First-principles data

orthorhombic ZrHfThN4 (No. 36)
functional: r²SCAN
theoretical E_gap: 0.0 eV

CuGeO3 (P2/m)
functional: r2SCAN+U+rVV10
theoretical E_gap: 2.4 eV
measured: CuGeO3 (orthorhombic chain germanate, Pmma): band gap = 3.5 eV (optical absorption)